formula, space group, system, expt., functional, result
ordered In0.4Ga0.6As, "Imm2, #44", -, "In0.4Ga0.6As (alloy, F-43m): band gap 0.9 eV (polycrystal, direct, n-type, extrapolated to 0 K, optical absorption)", DFT (PBE), computed band gap 0.00 eV
CaNiMn3O8 (calcium nickel manganese oxide), "R-3m, #166", -, -, PBE+U, volume 12.9 Å³ per atom
Cd3ZnSe4, P21, +1.5% uniaxial strain along [001], -, DFT (PBE), "hole mass (harmonic mean over directions) 0.214 m_e; energy relative to the unstrained cell 0.819 meV/atom; uniaxial stress, positive in tension 0.633 GPa"
PdCrO2 (palladium chromium oxide), "C2/m, #12", -, "PdCrO2 (R-3m): ordered moment 2.2 μB (for Cr, at 2 K, by neutron diffraction, on a single crystal)", DFT (PBE), density of states within about 0.4 eV of the Fermi level 0.327 states/eV per atom; largest spin moment on one atom 2.518 μB
bismuth antimonide, "F-43m, #216", -, -, PET-OMat-S (machine-learned potential), volume 45.6 Å³ per atom
In3B2AlSb6, "C222, #21", -, -, PBE+D3, density of states within about 0.4 eV of the Fermi level 0.089 states/eV per atom
rock-salt lithium hydride, -, (111) in-plane biaxial strain of -2%, -, HSE06@PBE, computed smallest direct gap 3.942 eV
Fe-Co-Pt-Ni compound Fe4CoPtNi2, "P4/mmm, #123", -, -, MACE-MPA-0 (machine-learned potential), volume 12.2 Å³ per atom
quartz (silicon(IV) oxide), "P3221, #154", (0001) in-plane biaxial strain of +1.6%, -, PET-OMat-S+D3(BJ) (machine-learned potential), "energy relative to the unstrained cell 1.846 meV/atom; mean in-plane stress, positive in tension 1.464 GPa"
orthorhombic silicon(IV) sulfide, -, -, -, HSE06@PBE, computed smallest direct gap 4.115 eV
indium monobismuthide, "R-3m, #166", -, -, r2SCAN meta-GGA, formation energy 0.13 eV per atom
GaAlSb2, P-4m2, -, -, WC, hole mass (harmonic mean over directions) 0.095 m_e; shear modulus (Hill average) 30.05 GPa; Young's modulus (Hill average) 76.00 GPa; elastic constant C11 99.45 GPa; elastic constant C12 22.32 GPa